crystal	symmetry	case	expt.	method	remark	result
MoSnS4 (molybdenum tin sulfide)	P-3m1	-	-	r²SCAN+rVV10	-	density of states within about 0.2 eV of the Fermi level 0.229 states/eV per atom
ordered Zr0.5Hf0.5S2	R-3m	with the lattice vectors of ZrTiS4	-	AM05	-	density of states within about 0.2 eV of the Fermi level 0.233 states/eV per atom
AlP (aluminum phosphide)	P6_3/mmc	-	-	DFT (r2SCAN)	-	density of states within about 0.2 eV of the Fermi level 0.098 states/eV per atom; energy relative to the zinc blende structure 321.6 meV/atom
Gd2AuAs4 (gadolinium gold arsenide)	P-4m2	-	-	PW91	-	density of states within about 0.2 eV of the Fermi level 0.443 states/eV per atom; spin polarisation near the Fermi level -7.60 %; largest spin moment on one atom 7.027 μB
Ag3Sb	Pm-3m	at 15 GPa	-	PW91	-	density of states within about 0.2 eV of the Fermi level 0.267 states/eV per atom
Ti5C2N3	R-3m	-3% (0001) biaxial strain	-	DFT-LDA	-	density of states within about 0.2 eV of the Fermi level 0.302 states/eV per atom; energy relative to the unstrained cell 36.22 meV/atom; mean in-plane stress, positive in tension -21.70 GPa
Ni-Au-Sn compound Ni2AuSn	Cmcm	-2.4% (001) biaxial strain	-	DFT (PBEsol)	-	density of states within about 0.2 eV of the Fermi level 0.520 states/eV per atom; mean in-plane stress, positive in tension -6.519 GPa
Hf5Al2C3	R-3m	-	-	DFT (PBEsol)	-	density of states within about 0.2 eV of the Fermi level 0.262 states/eV per atom
Ce3InO (cerium indium oxide)	Pm-3m	-	-	r²SCAN+rVV10	-	density of states within about 0.2 eV of the Fermi level 1.393 states/eV per atom; spin polarisation near the Fermi level 54.47 %; largest spin moment on one atom 0.965 μB
ordered Zr0.5Ti2.5CN	C2	-	-	vdW-DF2	-	density of states within about 0.2 eV of the Fermi level 0.873 states/eV per atom
Hg-Sn-Bi compound HgSnBi2	R3m	-	-	LDA+SOC	-	density of states within about 0.2 eV of the Fermi level 0.195 states/eV per atom; mean Fermi velocity 4.692 10⁵ m/s
Li-Ag compound LiAg3	I4/mmm	+1.5% biaxial strain in (001), no Poisson relaxation	-	DFT (PBEsol)	-	density of states within about 0.2 eV of the Fermi level 0.295 states/eV per atom; mean Fermi velocity 10.70 10⁵ m/s; energy relative to the unstrained cell 3.888 meV/atom; mean in-plane stress, positive in tension 2.472 GPa
AlB3Sb4	P-6m2	-	-	DFT-LDA	doubtful	density of states within about 0.2 eV of the Fermi level 0.083 states/eV per atom
Co-Fe-Ni compound CoFe2Ni	Cmmm	-	-	DFT (PBE)	-	density of states within about 0.2 eV of the Fermi level 0.915 states/eV per atom; mean Fermi velocity 2.914 10⁵ m/s; spin polarisation near the Fermi level -59.52 %; largest spin moment on one atom 2.611 μB; Drude plasma energy (mean over directions) 5.792 eV; resistivity times mean free path, ρλ (mean over directions) 7.728 10⁻¹⁶ Ω m²
HfMoC2 (hafnium molybdenum carbide)	R-3m	-	-	RPBE	-	density of states within about 0.2 eV of the Fermi level 0.313 states/eV per atom; mean Fermi velocity 5.141 10⁵ m/s
ZnAu2PbSn2	R3m	on the lattice of MgAu2PbSn2	-	DFT (PBEsol)	-	density of states within about 0.2 eV of the Fermi level 0.393 states/eV per atom
Al-Cu compound Al2Cu	P4/mmm	-	-	DFT (r2SCAN)	-	density of states within about 0.2 eV of the Fermi level 0.263 states/eV per atom
Fe-Al compound Fe3Al	Fm-3m	-	ordered moment = 2.14 μB (D03, for Fe, the other Fe site, not Fe1)	PW91	-	density of states within about 0.2 eV of the Fermi level 0.896 states/eV per atom; mean Fermi velocity 2.434 10⁵ m/s; spin polarisation near the Fermi level -45.38 %; largest spin moment on one atom 2.335 μB
Ni	Im-3m	-	Ni (Fm-3m): ordered moment = 0.6 μB (for Ni, reduced to saturation at 0 K)	DFT (PBE)	-	density of states within about 0.2 eV of the Fermi level 1.706 states/eV per atom; mean Fermi velocity 2.547 10⁵ m/s; spin polarisation near the Fermi level -75.03 %; largest spin moment on one atom 0.622 μB
ScN (scandium nitride)	Fm-3m	under uniaxial strain of +1% in the [111] direction	-	DFT (PBEsol)	-	density of states within about 0.2 eV of the Fermi level 0.030 states/eV per atom; energy relative to the unstrained cell 1.302 meV/atom; uniaxial stress, positive in tension 4.025 GPa
A15 Cr3Si	-	sheared by +2.25% between the [110] and [001] axes	-	DFT-LDA	-	density of states within about 0.2 eV of the Fermi level 0.679 states/eV per atom
CoNiGeSi	Pmn2_1	under uniaxial strain of +2.4% in the [010] direction	-	DFT (PBE)	-	density of states within about 0.2 eV of the Fermi level 0.366 states/eV per atom; energy relative to the unstrained cell 2.302 meV/atom; uniaxial stress, positive in tension 2.466 GPa
Pd5RuGe3 (palladium ruthenium germanide)	Amm2	-	-	BLYP	-	density of states within about 0.2 eV of the Fermi level 0.516 states/eV per atom
V2SeTe3	P3m1	-	-	PW91	-	density of states within about 0.2 eV of the Fermi level 0.343 states/eV per atom; spin polarisation near the Fermi level -34.13 %; largest spin moment on one atom 1.166 μB